DFT results

Task: estimate the PBEsol result for KBaHgSb (F-43m) (remark: doubtful).
Answer: one-third of the trace of the high-frequency dielectric tensor 18.01 and n_∞ (orientational average) 4.243

Q: What does HSE06 give for Cu2SiTe3 (Imm2)?
A: The calculated band-gap energy is 0.00 eV.

Task: estimate the r2SCAN result for CdAg2SiTe4 (I-42m).
Answer: average volume per atom 31.6 Å³/atom

Q: What does WC give for NiCu3 (I4/mmm)?
A: The average volume per atom is 11.0 Å³/atom.

Task: estimate the r2SCAN result for ordered InP0.25As0.25Sb0.5 (P3m1).
Answer: formation energy -0.26 eV atom⁻¹

Q: What does PBEsol give for SrBaGeTe5 (P1)?
A: The formation energy is -0.82 eV atom⁻¹.

Q: What does PBEsol give for Lu2MgSiO6 (R-3)?
A: The lowest optical-branch frequency at the BZ center (negative for an imaginary mode) is 90.77 cm-1, the one-third of the trace of the high-frequency dielectric tensor is 4.189 and the n_∞ (orientational average) is 2.047.

Q: What does BLYP give for YGaAl2N4 (Pmm2) (+3.6% uniaxial strain along [010])?
A: The calculated band-gap energy is 2.23 eV.

Task: estimate the HSE06 result for PbSn3Si2 (Imm2) (constrained to the Sn3GeSi2 lattice).
Answer: calculated min. direct gap 0.307 eV

Task: estimate the LAK result for ordered In0.25Ga0.25Al0.5Sb (P-4m2) (at 1 GPa).
Answer: average volume per atom 31.7 Å³/atom

Task: estimate the HSE03 result for CuRuTi4 (P4/mmm) (constrained to the Ti4RuAg lattice).
Answer: N(E) within ~0.2 eV of E_F 0.536 states/eV per atom

Task: estimate the r2SCAN result for AlGa4AgS8 (P-42m).
Answer: lowest optical-branch frequency at the BZ center (negative for an imaginary mode) 47.20 cm-1

Task: estimate the PBEsol result for SmSb2O4Br (P4/mmm).
Answer: elastic stiffness c13 35.05 GPa, elastic stiffness c33 86.36 GPa, elastic stiffness c44 30.75 GPa, largest single-site spin moment (m_max) 4.966 μB, Hill-averaged Poisson ratio 0.261 and speed of sound (longitudinal, polycrystalline) 4.426 km s⁻¹

Task: estimate the HSE06 result for VTi3C2Si2 (Pm).
Answer: average volume per atom 12.4 Å³/atom

Q: What does MACE-MPA-0 (machine-learned potential) give for Co3Ni2Rh (P4/mmm)?
A: The average volume per atom is 11.6 Å³/atom.

Task: estimate the AK13 result for GaBNAs (Amm2).
Answer: hole effective mass m_h* harmonically averaged over directions 0.338 m0

Task: estimate the PBEsol result for α-germanium telluride (R3m) ((0001) in-plane biaxial strain of +0.5%).
Answer: average volume per atom 26.3 Å³/atom
As measured, unstrained GeTe (Fm-3m) has a volume of 27.27 Å³/atom (diffraction).

Q: What does HSE06 give for SnSi2Ge3 (Cm)?
A: The calculated min. direct gap is 1.184 eV and the hole effective mass m_h* harmonically averaged over directions is 0.131 m0.

Task: estimate the PBEsol result for ordered Ba0.25Sr0.75O (Pm-3m) ((001) in-plane biaxial strain of -1%).
Answer: average volume per atom 17.7 Å³/atom

Task: estimate the r2SCAN result for GaPd3Ca2 (R-3m).
Answer: room-temperature resistivity 15.3 μΩ·cm

Q: What does HSE03 give for In6PAs5 (P3m1)?
A: The calculated band-gap energy is 0.40 eV.

Q: What does PBEsol give for Hg5Zn2Se7 (I-4m2)?
A: The average volume per atom is 26.8 Å³/atom.

Task: estimate the PET-OMAD-S+D3(BJ) (machine-learned potential) result for SnBrI3 (P21) (at 4 GPa) (remark: without LO-TO splitting).
Answer: highest optical phonon frequency at Γ 266 cm-1

Q: What does HSE06 give for AsInO3 (Pna21)?
A: The calculated band-gap energy is 3.53 eV.